DFT results

Q: What does r2SCAN+rVV10, corrected for spin-orbit coupling give for C40 tantalum disilicide?
A: The E_form is -0.5 eV/atom.
In experiments on TaSi2 (P6422), the formation enthalpy is -119 kJ/mol, or -0.411 eV/atom (298 K).

Task: estimate the rev-vdW-DF2 result for Ba(IO₃)₂·H₂O (space group No. 15).
Answer: E_form -1.1 eV/atom
In experiments on it, the formation enthalpy is -1337 kJ/mol for Ba(IO3)2(H2O) (monoclinic, 298 K).

Task: estimate the hybrid DFT (HSE06) result for Ru3Sn7 (space group Im-3m).
Answer: E_form -0.3 eV/atom

Q: What does BEEF-vdW, with its ensemble's spread give for cubic lanthanum oxide (space group No. 206)?
A: The E_form is -3.5 eV/atom.
In the lab, La2O3 (P-3m1) shows a formation enthalpy of -447.3 kcal/mol.

Q: What does r2SCAN+D4 give for Cs₄Ge(P₂Se₆)₂ (space group No. 29)?
A: The E_form is -0.7 eV/atom.

Task: estimate the RPA result for AlBr₃ (aluminum bromide) (space group No. 14) (using the r2SCAN-rVV10 relaxed structure).
Answer: E_form -1.3 eV/atom
Experiment gives AlBr3 (P21/c) a formation enthalpy of -527.2 kJ/mol (monoclinic, 298 K).

Task: estimate the hybrid DFT (HSE06) result for Hf₅Sn₃ (space group No. 193).
Answer: E_form -0.4 eV/atom

Task: estimate the LAK result for gallium antimonide-I.
Answer: E_form -0.3 eV/atom
In experiments on it, the formation enthalpy is -0.217 eV/atom (298 K).

Task: estimate the DFT-PBEsol result for η-AuSn₄ (space group No. 68).
Answer: E_form -0.1 eV/atom
In experiments on AuSn4 (η, Aea2), the formation enthalpy is -38.7 kJ/mol (273 K).

Task: estimate the r2SCANh result for cubic strontium chloride.
Answer: E_form -2.9 eV/atom
In experiments on SrCl2 (Fm-3m), the formation enthalpy is -829 kJ/mol (298 K).

Task: estimate the revPBE+D3 result for ZrGeTe₄ (space group No. 36).
Answer: E_form -0.5 eV/atom

Task: estimate the r2SCAN+D3 result for Lu₅Si₃ (space group No. 193).
Answer: E_form -0.8 eV/atom

Task: estimate the r2SCAN0 result for rock-salt calcium sulfide.
Answer: E_form -2.5 eV/atom
Measurements on it find a formation enthalpy of -480 kJ/mol (298 K).

Q: What does vdW-DF3-opt2 give for Heusler Ni2VSn (space group Fm-3m)?
A: The E_form is -0.1 eV/atom.

Task: estimate the hybrid DFT (HSE06) result for α-zirconium monosilicide.
Answer: E_form -1.0 eV/atom
Measurements on it find a formation enthalpy of -37 kcal/mol (FeB type, 298 K).

Task: estimate the B3LYP result for CuInTe₂ (copper indium telluride) (space group No. 122).
Answer: E_form -0.5 eV/atom
Experiment gives it a formation enthalpy of -107.1 kJ/mol.